With HSE06+D3, we obtain for LiIO3 (lithium iodate) (R-3, no. 148) a computed band gap of 4.65 eV. Experimentally, LiIO3 (P63) has a band gap of 4.0 eV (298 K).
Calculations on Ca2LaPt (Pnma, no. 62) with DFT (PBE) yield a computed band gap of 0.00 eV.
With DFT (r2SCAN), we obtain for Y6Pd7 (R-3) a computed band gap of 0.00 eV.
Calculations on H6Li2Pd (Fm-3m, no. 225) with hybrid DFT (HSE06) yield a computed band gap of 3.04 eV.
With hybrid DFT (HSE06), we obtain for Ga4O12SnZr2 (C2/m, no. 12) a computed band gap of 4.38 eV.
Calculations on LiLuTe2 (I4_1/amd, no. 141) with hybrid DFT (HSE06) yield a computed band gap of 1.61 eV.
With r²SCAN+rVV10, we obtain for Pd3ThTe4 (Pm-3n) a computed band gap of 0.00 eV.
With hybrid DFT (HSE06), we obtain for rhombohedral perovskite potassium niobate a computed band gap of 3.68 eV.
With DD-r²SCANH with spin-orbit coupling, we obtain for MgWO4·H2O (C2/c, no. 15) a computed band gap of 8.62 eV.
Calculations on ordered Ga0.5Al0.5N (R3m, no. 160) with HSE06+D3 yield a computed band gap of 4.21 eV.
With DFT (r2SCAN), we obtain for BaCu2SnSe4 (CBTSe) (Ama2, no. 40) a computed band gap of 0.75 eV. In the lab, BaCu2SnSe4 (Ama2) shows a band gap of 1.72 eV (orthorhombic).
Calculations on AsLuPd (P-62m, no. 189) with hybrid DFT (HSE06) yield a computed band gap of 0.00 eV.
With DFT (r2SCAN), we obtain for RaRh2 (Fd-3m, no. 227) a computed band gap of 0.00 eV.
Calculations on AgBr4CuZn (I-4, no. 82) with hybrid DFT (HSE06) yield a computed band gap of 2.86 eV.
With hybrid DFT (HSE06), we obtain for ordered Cs0.25Rb0.75F (Pm-3m, no. 221) a computed band gap of 7.11 eV.
Calculations on ordered Ba0.5Sr0.5F2 (P4/nmm, no. 129) with r²SCAN+rVV10 yield a computed band gap of 7.21 eV.
Calculations on Ag3Mg2TaO6 (P6322) with hybrid DFT (HSE06) yield a computed band gap of 2.92 eV.
With r²SCAN+rVV10, we obtain for Ba4Bi2O (I4/mmm, no. 139) a computed band gap of 0.84 eV.
With DFT (r2SCAN), we obtain for H2K2O5Te (C2/m, no. 12) a computed band gap of 3.31 eV.
With DFT (r2SCAN), we obtain for LaNiSi (Pnma) (no spin) a computed band gap of 0.00 eV. In experiments on LaNiSi (I41md), the band gap is 0 eV (a metal, no gap).
Calculations on CuLi2P (P6_3/mmc, no. 194) with DFT (r2SCAN) yield a computed band gap of 0.00 eV.
With DFT (PBEsol), we obtain for LaOF (lanthanum oxyfluoride) (Fddd, no. 70) a computed band gap of 4.61 eV.
Calculations on Li2SnS3 (C2/m) with r²SCAN+rVV10 yield a computed band gap of 1.74 eV. Experiment gives Li2SnS3 (monoclinic, C2/c) a band gap of 2.38 eV.
Calculations on Cu2Y (P6/mmm, no. 191) with DFT (PBE) yield a computed band gap of 0.00 eV. In the lab, Cu2Y (Imma) shows a band gap of 0 eV (a metal, no gap).
With r²SCAN+rVV10, we obtain for WOSe3 (C2/c) a computed band gap of 1.48 eV.
With hybrid DFT (HSE06), we obtain for CdCl2 (cadmium chloride) (Pnnm, no. 58) a computed band gap of 4.09 eV. Experimentally, CdCl2 (phase not stated) has a band gap of 6.7 eV (35 K, approximate, onset of interband transition above exciton peak, reflectance).
Calculations on MoNb2O14Se2 (C2, no. 5) with HSE06+D3 yield a computed band gap of 3.99 eV.
Calculations on C3NbTi2 (P-3m1, no. 164) with DFT (r2SCAN) yield a computed band gap of 0.00 eV.
With G0W0 with spin-orbit coupling, we obtain for Na4O5S (I-4, no. 82) a computed band gap of 4.34 eV.
Calculations on fluorite-type barium bromide with r²SCAN+rVV10 yield a computed band gap of 5.12 eV.
With r²SCAN+D4, we obtain for NSiTh (R-3m, no. 166) a computed band gap of 0.08 eV.
Calculations on B4CoPa (Cmmm, no. 65) with DFT (PBE) yield a computed band gap of 0.00 eV.